DFT results

[PBEsol] 10H-zinc sulphide (P6_3mc, no. 186), under biaxial strain of -1.5% in the (11-20) plane: ε(0) = 8.8; vs lab value: unstrained ZnS (F-43m): static permittivity = 8.9 (300 K, oscillator fit to infrared reflectivity)